First-principles data

1. LaAu2Al2 (P4/nmm): r²SCAN mass density 9.37 g/cm^3, energy relative to competing phases -43 meV per atom, cohesive energy of the solid 4.42 eV/atom, N(EF) 0.54 per eV per atom
2. SmAgPb (P63mc): r²SCAN mass density 10.07 g/cm^3, energy relative to competing phases -73 meV per atom, N(EF) 0.13 per eV per atom
3. FeRbSi₂O₆ (P1, No. 1): r2SCAN+U maximum on-site magnetic moment 3.73 μB, magnetisation μ0M 0.00 T, E(lowest non-FM order) − E(FM) -126.4 meV per magnetic atom
4. TiIn₂OBr₄ (P4mm, No. 99): r²SCAN magnetization M 0.00 Bohr magnetons per atom
5. Co₃HfB (Pm-3m, No. 221): r²SCAN maximum on-site magnetic moment 0.70 μB, magnetisation μ0M 0.00 T, magnitude of the spin polarization at the Fermi level 0.0 %, E(lowest non-FM order) − E(FM) -59 meV per magnetic atom
6. BiLaO₂Te (I4mm, No. 107): r2SCAN+D4 mass density 8.00 g/cm^3, energy relative to competing phases 42 meV per atom
7. KFe3F7 (R-3): r2SCAN+U+rVV10 (remark: the magnetic order is undecided) maximum on-site magnetic moment 3.42 μB, magnetisation μ0M 0.80 T, E(lowest non-FM order) − E(FM) 0.0 meV per magnetic atom
8. POBr₃ (Pnma, No. 62): r2SCAN+D4 mass density 3.39 g/cm^3, energy relative to competing phases 1 meV per atom [experiment: POBr3 (phase not stated): density = 3.428 g/cm³ (90 K)]
9. CrTiO2(OH)3 (Cm): r2SCAN+rVV10 atomic volume 9.0 Å3/atom
10. CoK₂H₇ (Cm, No. 8), non-spin-polarized: r²SCAN atomic volume 11.9 Å3/atom
11. Li4WO5 (I4/m): r²SCAN incompressibility 92 GPa
12. PtNa₂Se₂ (Cmc2₁, No. 36): HSE computed minimum vertical gap between the valence and conduction bands 2.36 eV
13. Cr₅CuS₈ (Cm, No. 8): r²SCAN atomic volume 16.9 Å3/atom
14. Cu₂BaO₂ (Pna2₁, No. 33): r²SCAN heat of formation -1.40 eV/atom
15. HgB₂O₃F₂ (C2, No. 5): r2SCAN+rVV10 heat of formation -2.29 eV/atom
16. Cr₂O₅ (C2/c, No. 15): r2SCAN+U mass density 3.49 g/cm^3, energy relative to competing phases 54 meV per atom, N(EF) 0.05 per eV per atom
17. TaRbO₃ (Pm-3m, No. 221): r2SCAN+rVV10 atomic volume 13.0 Å3/atom [experiment: TaRbO3 (C2/m): volume = 16.53 Å³/atom (diffraction)]
18. ScHoO₂Cl₂ (P2₁/m, No. 11): r2SCAN+rVV10 atomic volume 16.3 Å3/atom
19. CoLaO₃ (R-3c, No. 167): r2SCAN+U mass density 7.32 g/cm^3, energy relative to competing phases -28 meV per atom [experiment: density = 7280 kg/m³ (298 K, from lattice constants)]
20. NbLa₂KO₆ (P2₁/c, No. 14): r2SCANh computed minimum vertical gap between the valence and conduction bands 5.11 eV, mass density 5.45 g/cm^3, energy relative to competing phases 83 meV per atom
21. Mn₂NaRbO₄ (P2₁, No. 4): r2SCAN+U+rVV10 atomic volume 13.1 Å3/atom
22. BiAgTe₂ (P-3m1, No. 164): r2SCAN+rVV10 magnetization M 0.00 Bohr magnetons per atom
23. AlNaSi (P4/nmm, No. 129): GGA-PBE atomic volume 21.0 Å3/atom [experiment: volume = 21.03 Å³/atom (diffraction)]
24. Ni₄KF₁₂ (R3, No. 146): r2SCAN+U heat of formation -2.12 eV/atom